DFT results

intermetallic Fe4NiRh [P3m1, No. 156]
functional: r2SCAN
mean atomic volume: 12.3 Å³ per atom

LiNdTe5Se [Pmmn, No. 59]
functional: vdW-DF3-opt2
mean atomic volume: 29.2 Å³ per atom

orthorhombic CuNb2O6
functional: r²SCAN+U
mean atomic volume: 11.4 Å³ per atom
experiment: volume = 11.26 Å³/atom (diffraction)

silver zinc platinum oxide Ag2ZnPtO4 [P2/m, No. 10]
functional: HSE06
mean atomic volume: 13.0 Å³ per atom

silver aluminum oxide Ag6Al7O12 [P-31m, No. 162]
functional: r2SCAN
mean atomic volume: 10.7 Å³ per atom

Li4Cu3Ge2C6 [P3, No. 143]
functional: r2SCAN
mean atomic volume: 12.9 Å³ per atom

Li2CuPO4 [Pmn21]
functional: r²SCAN+U
mean atomic volume: 10.1 Å³ per atom

In3VO4 [P63]
functional: r²SCAN+U
mean atomic volume: 20.1 Å³ per atom

NaCa2Lu2AsSe2S2 [C2/m, No. 12]
functional: r²SCAN+rVV10
mean atomic volume: 23.2 Å³ per atom

wurtzite-derived Mg2SbN3 [Cmc21]
functional: r2SCAN
mean atomic volume: 13.5 Å³ per atom

MoOF4 [P4/n]
functional: r2SCAN
mean atomic volume: 14.4 Å³ per atom
experiment: MoOF4 (P21/c): volume = 15.25 Å³/atom (diffraction)

potassium strontium phosphide K3Sr2P [P-3m1, No. 164]
functional: r2SCAN
mean atomic volume: 56.7 Å³ per atom

lithium zirconium nitride Li3Zr8N12 [Cmmm, No. 65]
functional: r2SCAN
mean atomic volume: 12.3 Å³ per atom

strontium indium gallium arsenide Sr2In3GaAs4 [P3m1, No. 156]
functional: r2SCAN
mean atomic volume: 27.5 Å³ per atom

beryllium phosphide BeP2 [Pna21, No. 33]
functional: r2SCAN
mean atomic volume: 16.4 Å³ per atom

potassium cadmium aluminum telluride KCdAlTe3 [C2/c, No. 15]
functional: r2SCAN
mean atomic volume: 35.8 Å³ per atom